Computed values

With DFT-HSE06, we obtain for Ca$_2$MoO$_5$ [C2, monoclinic] (P = 6 GPa) (remark: without LO-TO splitting) a highest optical phonon frequency at Γ of 861 cm⁻¹. With DFT-PBEsol, we obtain for K$_2$NaInI$_4$ [P2/m, monoclinic] (uniaxial strain ε = -0.75% along [010]) (remark: without LO-TO splitting) a highest optical phonon frequency at Γ of 132 cm⁻¹. With rVV10, we obtain for C$_2$INO [P$\bar{1}$, triclinic] (remark: without LO-TO splitting) a highest optical phonon frequency at Γ of 2191 cm⁻¹. With SevenNet-0 (machine-learned potential), we obtain for HfGa$_2$Al$_3$ [P$\bar{4}$m2, tetragonal] (remark: without LO-TO splitting) a highest optical phonon frequency at Γ of 283 cm⁻¹. With SevenNet-0 (machine-learned potential), we obtain for MgHfIrIn [F-43m] (remark: without LO-TO splitting) a highest optical phonon frequency at Γ of 228 cm⁻¹. Calculations on Mg5SSeTe3 [R3m] with DFT-PBEsol (remark: without LO-TO splitting) yield a highest optical phonon frequency at Γ of 364 cm⁻¹. Calculations on Ba$_2$Au$_2$In [Immm, orthorhombic] with PET-MAD-S 1.6 (machine-learned potential) (remark: without LO-TO splitting) yield a highest optical phonon frequency at Γ of 99 cm⁻¹. With EAM (force field), we obtain for ZrNiCuAl [P$\bar{3}$m1, trigonal] (remark: without LO-TO splitting) a highest optical phonon frequency at Γ of 307 cm⁻¹. With DFT-PBEsol, we obtain for chalcopyrite ZnSnN$_2$ [I$\bar{4}$2d, tetragonal] (+1% equibiaxial strain in (001)) (remark: without LO-TO splitting) a highest optical phonon frequency at Γ of 633 cm⁻¹. With DFT-r2SCAN, we obtain for CsRbCd2Bi2 [P4mm] (on the lattice of CsRbMg2Bi2) (remark: without LO-TO splitting) a highest optical phonon frequency at Γ of 125 cm⁻¹. Calculations on V$_4$ReMo$_3$ [Fmmm, orthorhombic] with DFT-HSE06 (remark: without LO-TO splitting) yield a highest optical phonon frequency at Γ of 321 cm⁻¹. With DFT-PBEsol, we obtain for ScGe$_2$ [Cmcm, orthorhombic] (-1% equibiaxial strain in (001)) (remark: without LO-TO splitting) a highest optical phonon frequency at Γ of 284 cm⁻¹. With DFT-r2SCAN, we obtain for Ga3Al2As4Sb [R3m] (remark: without LO-TO splitting) a highest optical phonon frequency at Γ of 372 cm⁻¹. Calculations on Ta5Nb [Cmmm] with DFT-HSE06 (remark: without LO-TO splitting) yield a highest optical phonon frequency at Γ of 196 cm⁻¹. Calculations on YMn2Ga2C [P4/mmm, no. 123] (-3% uniaxial strain parallel to [100]) with DFT-HSE06 (remark: without LO-TO splitting) yield a highest optical phonon frequency at Γ of 617 cm⁻¹. With DFT-PBEsol, we obtain for MgTa$_2$Sn [P4/mmm, tetragonal] (remark: without LO-TO splitting) a highest optical phonon frequency at Γ of 306 cm⁻¹. With DFT (LDA), we obtain for ordered CdGe$_{0.5}$Si$_{0.5}$As$_2$ [I$\bar{4}$2m, tetragonal] (remark: without LO-TO splitting) a highest optical phonon frequency at Γ of 379 cm⁻¹. With SevenNet-l3i5 (machine-learned potential), we obtain for Ta$_6$C$_5$ [C2/m, monoclinic] (-2% equibiaxial strain in (001)) (remark: without LO-TO splitting) a highest optical phonon frequency at Γ of 634 cm⁻¹. Calculations on Mg$_2$ScAg [P4mm, tetragonal] with DFT-PBEsol (remark: without LO-TO splitting) yield a highest optical phonon frequency at Γ of 245 cm⁻¹. With PET-MAD-S 1.6 (machine-learned potential), we obtain for NiGe [P4/nmm, tetragonal] (remark: without LO-TO splitting) a highest optical phonon frequency at Γ of 298 cm⁻¹. With DFT-PBEsol, we obtain for chalcopyrite ZnGeAs$_2$ (remark: without LO-TO splitting) a highest optical phonon frequency at Γ of 268 cm⁻¹. Experimentally, it has a highest zone-centre phonon of 276 cm⁻¹ (room-temperature micro-Raman). Calculations on Pb$_3$ZnSe$_2$Te$_2$ [Amm2, orthorhombic] with DFT (LDA) (remark: without LO-TO splitting) yield a highest optical phonon frequency at Γ of 170 cm⁻¹. Calculations on CuS [P6$_3$mc, hexagonal] (+1.2% equibiaxial strain in (0001)) with DFT-PBEsol (remark: without LO-TO splitting) yield a highest optical phonon frequency at Γ of 330 cm⁻¹. Experimentally, CuS (P63/mmc) has a highest zone-centre phonon of 475 cm⁻¹ (film, Raman spectroscopy). Calculations on BaSr$_3$AsGe$_3$ [Pmm2, orthorhombic] with DFT-r2SCAN (remark: doubtful: the k-mesh, or the interpolation on it, may be too coarse; without LO-TO splitting) yield a highest optical phonon frequency at Γ of 171 cm⁻¹. Calculations on Sn$_2$PbSi [P3m1, trigonal] with DFT-PBEsol (remark: without LO-TO splitting) yield a highest optical phonon frequency at Γ of 402 cm⁻¹. With DFT-HSE06, we obtain for ordered In$_{0.5}$Al$_{0.25}$Ga$_{0.25}$P$_{0.5}$Sb$_{0.5}$ [Cm, monoclinic] (-1.6% equibiaxial strain in (010)) (remark: without LO-TO splitting) a highest optical phonon frequency at Γ of 373 cm⁻¹. With DFT-HSE06, we obtain for Rb$_2$NaP [P6$_3$/mmc, hexagonal] (remark: without LO-TO splitting) a highest optical phonon frequency at Γ of 176 cm⁻¹. With DFT-r2SCAN, we obtain for CaMgGa$_3$ [I$\bar{4}$m2, tetragonal] (same cell size and shape as CaZnGa$_3$) (remark: without LO-TO splitting) a highest optical phonon frequency at Γ of 296 cm⁻¹. Calculations on NiRu [Pm$\bar{3}$m, cubic] (same cell size and shape as NiMn) with AM05 (remark: without LO-TO splitting) yield a highest optical phonon frequency at Γ of 247 cm⁻¹. Calculations on ordered In$_{0.75}$Al$_{0.25}$Sb$_{0.25}$As$_{0.75}$ [Amm2, orthorhombic] with DFT-PBEsol (remark: without LO-TO splitting) yield a highest optical phonon frequency at Γ of 333 cm⁻¹. Calculations on CsRbLi$_4$BiSb [Pmm2, orthorhombic] (P = 8 GPa) with DFT-PBEsol (remark: without LO-TO splitting) yield a highest optical phonon frequency at Γ of 466 cm⁻¹. Calculations on MgY$_3$O [Pm$\bar{3}$m, cubic] (same cell size and shape as MgSc$_3$O) with DFT-r2SCAN (remark: without LO-TO splitting) yield a highest optical phonon frequency at Γ of 554 cm⁻¹.